First-principles data

[PET-OMat-S (machine-learned potential)] CdHgSeTe [R3m]: enthalpy of formation = -0.36 eV/atom
[PBE] Mn3PtCo2Sb3 [P3m1] (remark: doubtful: it includes the strain energy of another functional's geometry): enthalpy of formation = -0.15 eV/atom
[PBE+U] CsMnV2O7 [P2/c]: enthalpy of formation = -2.28 eV/atom
[PBE] strontium lead hafnium oxide (SrPbHf2O6) [#25] (remark: doubtful): enthalpy of formation = -2.90 eV/atom
[LDA] Zn2PBr [#160]: enthalpy of formation = -0.45 eV/atom
[r²SCAN] M-type YTaO4 (remark: doubtful: it includes the strain energy of another functional's geometry): enthalpy of formation = -3.59 eV/atom [experiment: formation enthalpy -2067 kJ/mol (powder, 298 K, oxide melt solution calorimetry)]
[vdW-DF2] sodium lithium niobium oxide (NaLiNb2O6) [#146] (remark: doubtful: it includes the strain energy of another functional's geometry): enthalpy of formation = -2.87 eV/atom
[LDA] Ge3BrI5 [P3m1]: enthalpy of formation = -0.70 eV/atom